We ran r2SCAN meta-GGA on ZrWO5 (space group I4mm) (on the lattice of TiWO5) (remark: doubtful) and found that its hole effective mass (harmonic mean over directions) is 1.518 mₑ. We ran PBE+D3(BJ) on InAlO3 (space group R-3c) and found that its CBM effective mass is 0.26 mₑ. When Cd2Zn3Se2Te3 (space group Cm) is calculated with Stillinger-Weber (force field), the lowest ω_opt(Γ) (< 0 if imaginary) is 63.05 cm⁻¹. Experiment gives AgGaS2 (I-42d) a band gap of 2.7 eV (300 K, thermal gap). When chalcopyrite AgGaS2 (space group I-42d) is calculated with RPBE, the theoretical direct band gap is 1.169 eV. When PbK₂BrF₆ (space group Fm3̄m, cubic) is calculated with PET-MAD-S 1.6 (machine-learned potential), the heat of formation is -2.09 eV per atom. When Zr₂NO (space group R3̄m, rhombohedral) (at 7.5 gigapascals) is calculated with DFT (PBEsol), the mean atomic volume is 11.5 Å³/atom. We ran PET-MAD-S 1.6 (machine-learned potential) on ZnSiN₂ (space group R3m, rhombohedral) (-2.4% (0001) biaxial strain) and found that its lowest ω_opt(Γ) (< 0 if imaginary) is 177.4 cm⁻¹. We ran DFT (PBE) on ZrHfO₄ (space group P4̄m2, tetragonal) (+1.2% (001) biaxial strain) and found that its E_strain is 5.281 meV atom⁻¹ and its mean in-plane stress (negative in compression) is 6.272 GPa. When defect chalcopyrite Ga₂ZnS₄ is calculated with DFT (PBE), the CBM effective mass is 0.22 mₑ. When IrCoGeSi (space group Pmn2₁, orthorhombic) is calculated with MACE-MPA-0 (machine-learned potential), the lowest ω_opt(Γ) (< 0 if imaginary) is 85.88 cm⁻¹. In the lab, NiMnSc2O6 (P21/c) shows a = 4.999 Å (295 K, synchrotron powder XRD, on the paper's own axes). When NiMnSc₂O₆ (space group P2₁/c, monoclinic) is calculated with PBE+U, the lattice parameter along the a axis is 5.047 Å, the cell parameter along the b axis is 5.381 Å, the unit-cell edge length c is 8.988 Å and the interaxial angle β in the conventional cell is 123.3 degrees. Measurements on unstrained TaFePb2O6 (alloy, R3m) find an ordered moment of 3.08 μB (for Fe, 10 K, neutron powder diffraction). We ran DFT (PBEsol) on TaFePb₂O₆ (space group P4/mmm, tetragonal) (applied [110]–[001] shear of +5.4%) (remark: not the ground state) and found that its near-Fermi-level density of states (DOS, window half-width ≈ 0.2 eV) is 0.305 states/eV per atom, its spin polarization around the Fermi energy is -45.57 %, its maximum local spin moment is 3.252 μ_B, its E_strain is 8.270 meV atom⁻¹ and its τ_shear is 4.003 GPa. We ran DFT-LDA on CoRuMoNb (space group Pmmm, orthorhombic) and found that its transverse wave speed cT in a polycrystalline solid is 2.862 km/s and its elastic Debye temperature θD is 400.0 K. We ran DFT-LDA on ZnBi2TiO6 (space group P4mm) (remark: doubtful: it includes the strain energy of another functional's geometry) and found that its heat of formation is -2.13 eV per atom. We ran DFT (PBEsol) on NiAu2CdZn4 (space group R-3m) and found that its theoretical electronic band gap is 0.00 eV. When tetragonal TiPbO₃ (+1.2% [100] uniaxial strain) is calculated with GW (G₀W₀@PBE), the theoretical direct band gap is 4.412 eV. We ran MACE-MPA-0 (machine-learned potential) on stumpflite (PtSb) and found that its second-order elastic constant C44 is 23.54 GPa, its Poisson's ratio (Voigt–Reuss–Hill average) is 0.382, its aggregate compressional wave velocity VP is 3.631 km/s, its transverse wave speed cT in a polycrystalline solid is 1.589 km/s and its elastic Debye temperature θD is 192.2 K. When In4AlP2As3 (space group R3m) is calculated with PET-OMAD-S (machine-learned potential), the heat of formation is -0.23 eV per atom. We ran rev-vdW-DF2 on Sn₂CdGeO₄ (space group Cm, monoclinic) (at 1.5 gigapascals) and found that its lattice parameter along the a axis is 4.850 Å, its cell parameter along the b axis is 4.628 Å, its unit-cell edge length c is 11.15 Å, its density is 6.538 g/cc, its average nearest-neighbor distance is 2.109 Å and its smallest first-neighbour distance of cadmium is 2.230 Å. We ran revTPSS on SnMo₆As (space group Pm3̄, cubic) and found that its near-Fermi-level density of states (DOS, window half-width ≈ 0.2 eV) is 0.590 states/eV per atom. When NiCO₃ (space group R3̄c, rhombohedral) (+2% [112̄0] uniaxial strain) is calculated with DFT (PBEsol) (remark: doubtful), the CBM effective mass is 7.52 mₑ. When an isolated sheet of HgSiCSe (biaxial strain ε∥ = +1.5%) is calculated with WC, the near-Fermi-level density of states (DOS, window half-width ≈ 0.2 eV) is 0.410 states/eV per atom. We ran DFT (PBEsol) on Ta3Nb2C5 (space group C2/m) and found that its near-Fermi-level density of states (DOS, window half-width ≈ 0.2 eV) is 0.328 states/eV per atom. Experiment gives unstrained SiC (4H, P63mc) a band gap of 3.26 eV (300 K). We ran GFN1-xTB (tight binding) on 39R-SiC (+3% (112̄0) biaxial strain) and found that its theoretical electronic band gap is 2.04 eV. When Sn₂HfSiO₈ (space group Cmm2, orthorhombic) (-2.25% [010] uniaxial strain) is calculated with DFT (PBEsol), the mean atomic volume is 10.9 Å³/atom. We ran PET-OMAD-S (machine-learned potential) on In3PAs2 (space group P3m1) and found that its second-order elastic constant C44 is 23.18 GPa, its Poisson's ratio (Voigt–Reuss–Hill average) is 0.292, its Vickers hardness predicted by an empirical model is 4.072 GPa, its aggregate compressional wave velocity VP is 4.149 km/s, its transverse wave speed cT in a polycrystalline solid is 2.249 km/s and its elastic Debye temperature θD is 248.2 K. When SnGe₃Si₁₂ (space group Cm, monoclinic) (+0.8% (100) biaxial strain) is calculated with DFT (PBEsol), the mean atomic volume is 21.5 Å³/atom. When NbTaC₂ (space group P6̄m2, hexagonal) (+1.2% (112̄0) biaxial strain) is calculated with PET-OMat-S (machine-learned potential), the mean atomic volume is 11.9 Å³/atom. We ran rev-vdW-DF2 on WSnSe₄ (space group P2/m, monoclinic) and found that its mean atomic volume is 24.0 Å³/atom. We ran PET-OMAD-S (machine-learned potential) on TiNbGe2Si2 (space group C2) and found that its Hill-averaged shear modulus GH is 104.7 GPa and its modulus of elasticity (Hill average) is 251.7 GPa. We ran DFT (PBE) on WZrHf₂C₄ (space group C2/m, monoclinic) (-1.5% (100) biaxial strain) and found that its near-Fermi-level density of states (DOS, window half-width ≈ 0.2 eV) is 0.291 states/eV per atom, its E_strain is 9.513 meV atom⁻¹ and its mean in-plane stress (negative in compression) is -8.809 GPa. When TiZrPb₂O₆ (space group Imm2, orthorhombic) (applied [010]–[001] shear of +4.5%) is calculated with HSEsol, the theoretical electronic band gap is 3.90 eV.